Simulation summary

| crystal | symmetry | case | method | result | experiment |
|---|---|---|---|---|---|
| Ag | Fm-3m | - | r2SCAN | modulus of rigidity 29 GPa; Young's modulus E 80 GPa | shear modulus 29 GPa (fcc), Young's modulus 76 GPa (fcc, annealed) |
| TlRb2AsO3 | P2_13 | - | r2SCAN | modulus of rigidity 12 GPa; Young's modulus E 32 GPa | - |
| Ta8Ba7O24 | Pm-3m | - | r2SCAN | mass per unit volume 8.61 g/cm3; cohesive energy of the solid 6.93 eV/atom; DOS(E_F) 0.22 per eV per atom | - |
| AlBeNi3Si5 | P3m1 | - | r2SCAN | mass per unit volume 4.56 g/cm3; cohesive energy of the solid 4.71 eV/atom; DOS(E_F) 0.189 per eV per atom | - |
| Pr2C24Br5 | C2/m | - | r2SCAN+rVV10 | modulus of rigidity 65 GPa; Young's modulus E 161 GPa | - |
| Ir4Th3Si4 | Immm | - | r2SCAN | mass per unit volume 12.47 g/cm3; decomposition energy ΔE_d (compound minus competing phases) -30 meV atom⁻¹; cohesive energy of the solid 7.06 eV/atom; DOS(E_F) 0.63 per eV per atom | - |
| SnNi6Sb | Pmm2 | (121) surface, without spin polarization | r2SCAN | surface energy per unit area 1.6 J/m² | - |
| SrRh | Pm-3m | - | r2SCAN | cell volume per atom 23 Å^3/atom | - |
| TiLaSrN3 | C2/c | neutral V_N defect | r2SCAN | change in total cell magnetization due to one vacancy 1 Bohr magnetons | - |
| antiperovskite Co4N | - | - | r2SCAN | maximum local moment m_max 2.15 Bohr magnetons; saturation magnetization 1.58 T; absolute value of the spin polarization at E_F 78 %; energy by which FM order is favored over the best competing order 120 meV per magnetic atom | Co4N (Pm-3m): ordered moment 1.48 μB (film, for Co, 300 K, XMCD) |
| MoGa31Sn7Sb16AsTe8 | Cm | - | r2SCAN+rVV10 | maximum local moment m_max 2.25 Bohr magnetons; saturation magnetization 0.00 T; energy by which FM order is favored over the best competing order -4 meV per magnetic atom | - |
| Y7CaSi8Te24 | R3 | - | r2SCAN+rVV10 | incompressibility 24 GPa | - |
| Cu3AsTe4 | P-43m | - | r2SCAN | mass per unit volume 6.08 g/cm3; decomposition energy ΔE_d (compound minus competing phases) 14 meV atom⁻¹; cohesive energy of the solid 3.01 eV/atom; DOS(E_F) 0.39 per eV per atom | - |
| BeGa2O4 | Fd-3m | - | r2SCAN | modulus of rigidity 126 GPa; Young's modulus E 314 GPa | - |
| W2TaScC4 | Pmmn | isolated Cu solute atom | r2SCAN | dissolution energy of copper 3.48 eV; solution enthalpy ΔH_sol of Cu at the solid solubility limit 3.48 eV; change in crystal volume on incorporating a single copper impurity 9.1 Å3; heat of solution at saturation minus that from the element 0.00 eV | - |
| Y3O2 | P6_3/mmc | - | PBEsol | magnetic moment per atom 0.0 μ_B/atom | - |